formula & space group & case & functional & remark & result & measured \\
\hline
Mo$_{2}$Se$_{3}$Te & P3m1, trigonal & biaxial ε$_{∥}$ = +0.8%, (0001) plane & PBE+D3(BJ) & doubtful & ⟨ε$_{∞}$⟩ 15.67; directionally averaged long-wavelength refractive index 3.959 & - \\
ZrSiC$_{2}$ & R3m, rhombohedral & +0.75% uniaxial strain parallel to [0001] & GGA-PBEsol & doubtful & ⟨ε$_{∞}$⟩ 14.92; directionally averaged long-wavelength refractive index 3.862 & - \\
TiSrO$_{3}$ & Amm2, orthorhombic & +0.8% uniaxial strain parallel to [100] & GGA-PBEsol & doubtful: the cell may not be fully relaxed & ⟨ε$_{∞}$⟩ 6.283 & unstrained TiSrO3 (perovskite, Pm-3m): electronic permittivity 5.2 \\
MgO & - & - & GGA-PBEsol & - & ⟨ε$_{∞}$⟩ 3.246 & electronic permittivity 2.95 (NaCl type, infrared reflectivity oscillator fit) \\
TiSiC$_{2}$ & P3m1, trigonal & +0.5% uniaxial strain parallel to [0001] & GGA-PBEsol & doubtful & ⟨ε$_{∞}$⟩ 14.14 & - \\
CdMgTe$_{2}$ & R3m, rhombohedral & - & GGA-PBEsol & doubtful & ⟨ε$_{∞}$⟩ 7.029 & - \\
YGaN$_{2}$ & P3m1, trigonal & - & GGA-PBE & doubtful & ⟨ε$_{∞}$⟩ 7.449; directionally averaged long-wavelength refractive index 2.729 & - \\
rocksalt NaBr & - & - & GGA-PBE & - & ⟨ε$_{∞}$⟩ 2.844; directionally averaged long-wavelength refractive index 1.686; double refraction (n$_{e}$ − n$_{o}$) 0.000 & electronic permittivity 2.62 (NaCl structure, square of refractive index), refractive index 1.6412 (B1, at 589 nm) \\
ZrHfO$_{4}$ & P$\bar{4}$m2, tetragonal & biaxial ε$_{∥}$ = +1.6%, (001) plane & GGA-PBE & - & ⟨ε$_{∞}$⟩ 5.286; directionally averaged long-wavelength refractive index 2.299; double refraction (n$_{e}$ − n$_{o}$) -0.174 & - \\
Cu$_{3}$AgO$_{2}$ & R$\bar{3}$m, rhombohedral & 4 GPa & GGA-PBEsol & doubtful & ⟨ε$_{∞}$⟩ 9.887; directionally averaged long-wavelength refractive index 3.144 & - \\
BiCs$_{3}$ & Fm$\bar{3}$m, cubic & 2 GPa & GGA-PBE & doubtful & ⟨ε$_{∞}$⟩ 9.267; directionally averaged long-wavelength refractive index 3.044 & - \\
zincblende ZnS & - & - & RPBE & - & ⟨ε$_{∞}$⟩ 5.763; directionally averaged long-wavelength refractive index 2.401; double refraction (n$_{e}$ − n$_{o}$) 0.000 & electronic permittivity 5.13, refractive index 2.26 (infrared ATR material); ZnS (wurtzite, P63mc): size of the birefringence 0.004 (single crystal, at 1400 nm) \\
NaGe$_{2}$N$_{3}$ & Cmc2$_{1}$, orthorhombic & -2.25% uniaxial strain parallel to [010] & RPBE & - & ⟨ε$_{∞}$⟩ 5.019; directionally averaged long-wavelength refractive index 2.240 & - \\
CuP$_{2}$ & P2$_{1}$/c, monoclinic & - & GGA-PBEsol & doubtful & ⟨ε$_{∞}$⟩ 17.39; directionally averaged long-wavelength refractive index 4.170 & CuP2 (monoclinic, P21/c): electronic permittivity 10.5 (film, 300 K, spectroscopic ellipsometry) \\
ScGa$_{2}$InN$_{4}$ & P3m1, trigonal & - & BLYP & doubtful & ⟨ε$_{∞}$⟩ 6.504 & - \\
wurtzite AlSb & - & - & GGA-PBE & doubtful & ⟨ε$_{∞}$⟩ 11.76; directionally averaged long-wavelength refractive index 3.430 & AlSb (F-43m): refractive index 3.2 (optical region); AlSb (cubic, F-43m): electronic permittivity 9.88 \\